Cd3Hg3Se2Te4 [No. 1], Al_Hg defect (site 1 of 3), substitution level 1/6 | r2SCAN | calculated largest energy gap near the Fermi level 0.267 eV | calculated occupied-unoccupied gap 0.000 eV
InAlO3 [No. 160], Al_i^{×} defect, 35-atom supercell | PBE | calculated largest energy gap near the Fermi level 1.502 eV | calculated occupied-unoccupied gap 0.000 eV
Si2GeSn [R3m], neutral Sn-on-Ge antisite, 52-atom cell | PBE0 | calculated largest energy gap near the Fermi level 1.126 eV | calculated occupied-unoccupied gap 1.126 eV
CdSbS2Br [C2/m], Al substituting for Cd (next to 4 Br and 2 S), 1 in 6 | WC | calculated largest energy gap near the Fermi level 1.372 eV | calculated occupied-unoccupied gap 0.000 eV
ordered Mg0.25Cd0.25Zn0.5O [No. 38], Ag_Cd defect, 25% Ag doping | r2SCAN0+D4 (remark: doubtful) | calculated largest energy gap near the Fermi level 2.308 eV
KCl (potassium chloride) | r2SCAN | calculated largest energy gap near the Fermi level 5.835 eV | calculated occupied-unoccupied gap 5.835 eV; vs measured: band gap 8.4 eV (direct)
GaAl3P2Sb2 [P-4m2] | PBE | calculated largest energy gap near the Fermi level 0.788 eV | calculated occupied-unoccupied gap 0.788 eV
ordered W0.5Mo0.5SeTe [No. 156] | RPBE | calculated largest energy gap near the Fermi level 0.323 eV | calculated occupied-unoccupied gap 0.323 eV
Al3AsSb2 [No. 44], Va_Al^{×} defect (next to 2 As and 2 Sb), 30-atom supercell | PBE | calculated largest energy gap near the Fermi level 0.939 eV | calculated occupied-unoccupied gap 0.000 eV
Ga3PAs2 [No. 44], P_i^{×} defect, 30-atom supercell | PBEsol | calculated largest energy gap near the Fermi level 0.280 eV | calculated occupied-unoccupied gap 0.000 eV
β-cristobalite silica [No. 122], Ga_Si defect, +1% biaxial strain in the (001) plane, 1/8 doping | HSE06 | calculated largest energy gap near the Fermi level 6.480 eV | calculated occupied-unoccupied gap 0.000 eV | cell spin magnetic moment 1 μB | maximum spin magnetic moment on a single atom 0.173 μB; vs measured: undoped SiO2 (amorphous, fused silica): band gap 9.0 eV (298 K)
Mg3Zn2O5 [C2/m] | PBEsol | calculated largest energy gap near the Fermi level 2.493 eV | calculated occupied-unoccupied gap 2.493 eV
orthorhombic lanthanum dititanate [No. 36] | PBE0 | calculated largest energy gap near the Fermi level 5.370 eV | calculated occupied-unoccupied gap 5.370 eV; vs measured: La2Ti2O7 (P21): optical gap 4.0 eV
ordered Ga0.2Al0.8P0.8As0.2 [No. 8], S_P defect (site 2 of 4), substitution level 1/12 | PBE | calculated largest energy gap near the Fermi level 1.468 eV | calculated occupied-unoccupied gap 0.000 eV
Zn3TeO6 (zinc orthotellurate) [No. 146] | HSE06 | calculated largest energy gap near the Fermi level 3.250 eV | calculated occupied-unoccupied gap 3.250 eV
ordered SnS0.5Se1.5 [No. 2] | optB88-vdW | calculated largest energy gap near the Fermi level 0.468 eV | calculated occupied-unoccupied gap 0.468 eV
WO3 [Pm-3m], F substituting for O, 1 in 24 | SCAN | calculated largest energy gap near the Fermi level 0.805 eV | calculated occupied-unoccupied gap 0.000 eV; vs measured: undoped WO3 (P21/c): band gap 2.7 eV (indirect)
LiH (lithium hydride) [No. 225], Ni_Li defect, 3.7% Ni doping | AM05 (remark: doubtful) | calculated largest energy gap near the Fermi level 0.837 eV
HfVO4 [No. 31], W_V defect, substitution level 1/4 | PBE | calculated largest energy gap near the Fermi level 1.218 eV | calculated occupied-unoccupied gap 0.000 eV
ordered CdS0.25Se0.5Te0.25 [No. 6], at a (001) biaxial strain of -1%, indices referred to the ordered structure's axes | HSE06@PBE | calculated largest energy gap near the Fermi level 1.010 eV | calculated occupied-unoccupied gap 1.010 eV
InGaZnO4 (IGZO) [No. 160], N_O defect (next to 3 In and 1 Zn), substitution level 1/16 | HSE06 | calculated largest energy gap near the Fermi level 1.500 eV | calculated occupied-unoccupied gap 0.000 eV | cell spin magnetic moment 1 μB | maximum spin magnetic moment on a single atom 0.567 μB; vs measured: undoped InGaZnO4 (R-3m): band gap 3.27 eV (powder, optical gap)
Sr2HfZrO6 [I4/m] | PBE | calculated largest energy gap near the Fermi level 3.823 eV | calculated occupied-unoccupied gap 3.823 eV
GaAlS3 [No. 148], Si_Ga defect, 25% Si doping | LDA | calculated largest energy gap near the Fermi level 1.102 eV | calculated occupied-unoccupied gap 0.000 eV
B6P5As [No. 8], C_P defect (site 4 of 5), substitution level 1/15 | rev-vdW-DF2 | calculated largest energy gap near the Fermi level 1.180 eV | calculated occupied-unoccupied gap 0.000 eV